Formula & Space group & Case & Method & Remark & Result & experiment \\
\hline
ordered AgBr₀.₇₅Cl₀.₂₅ & Pm3̄m, no. 221 & lattice parameters set to Na₄Br₃Cl values & DFT (PBE) & - & calculated bandgap energy 0.70 eV & - \\
ZrO₂ & P4₂/nmc, no. 137 & (100) biaxial strain, ε = -1.5% & rigid-ion Morse (force field) & doubtful & strain energy 8.938 meV per atom; ⟨σ_∥⟩ (tension positive) -8.942 GPa & - \\
TaNbO₅ & Pm, no. 6 & - & DFT (PBEsol) & - & atomic volume 13.7 A^3/atom & - \\
ordered In₀.₁₂₅Al₀.₈₇₅ & P4/mmm, no. 123 & - & optB86b-vdW & - & atomic volume 17.7 A^3/atom & - \\
Ba2BiTaO6 & Pmm2 & - & SCAN & doubtful: it includes the strain energy of another functional's geometry & E_f -2.66 eV atom⁻¹ & - \\
ordered Sc₀.₈₇₅In₀.₁₂₅N & P2/m, no. 10 & - & PET-OMat-S+D3(BJ) (machine-learned potential) & - & bulk modulus B 201 GPa & - \\
InGaScAlO6 & Cm & -0.75% biaxial strain in the (001) plane & MACE-MPA-0 (machine-learned potential) & - & atomic volume 12.1 A^3/atom & - \\
Sr₂HfTiO₆ & P4/m, no. 83 & (001) biaxial strain, ε = +1.5% & DFT (PBE) & - & conduction-band effective mass 0.72 m_0 & - \\
ordered Ge₀.₂₅Si₀.₇₅ & R3m, no. 160 & (0001) biaxial strain, ε = +1.5% & SevenNet-l3i5 (machine-learned potential) & - & lowest q = 0 optical phonon frequency ν_opt (minus sign if imaginary) 113.1 cm-1 & - \\
CoCuGe₂ & Pmn2₁, no. 31 & (100) biaxial strain, ε = +0.5% & DFT (PBE) & - & DOS within ~0.2 eV of E_F 0.400 states/eV per atom & - \\
AlBN₂ & Cmm2, no. 35 & - & hybrid DFT (HSE06) & - & calculated bandgap energy 3.52 eV & - \\
ZnGeN2 & P21/c & - & HSE06@PBE & - & calculated bandgap energy 3.01 eV & ZnGeN2 (orthorhombic, Pna21): band gap = 3.3 eV (direct) \\
FeI2 & - & sheet & DFT (r2SCAN) & - & DOS within ~0.2 eV of E_F 0.962 states/eV per atom; spin polarisation in the vicinity of the Fermi level -100 %; maximum site-projected spin moment 3.519 μ_B & - \\
CaZn₂P₂ & P3̄m1, no. 164 & (101̄0) biaxial strain, ε = -3% & DFT (PBEsol) & - & atomic volume 17.7 A^3/atom & unstrained CaZn2P2 (P-3m1): volume = 19.31 Å³/atom (diffraction) \\
Ta₂Nb₃MoC₆ & P3m1, no. 156 & - & DFT (r2SCAN) & - & DOS within ~0.4 eV of E_F 0.357 states/eV per atom & - \\
GaScO3 & R3m & - & SevenNet-0 (machine-learned potential) & doubtful: the cell is unstable against strain in DFT & C11 227.3 GPa; C12 216.7 GPa; C13 65.23 GPa; C33 289.6 GPa; C44 46.60 GPa & - \\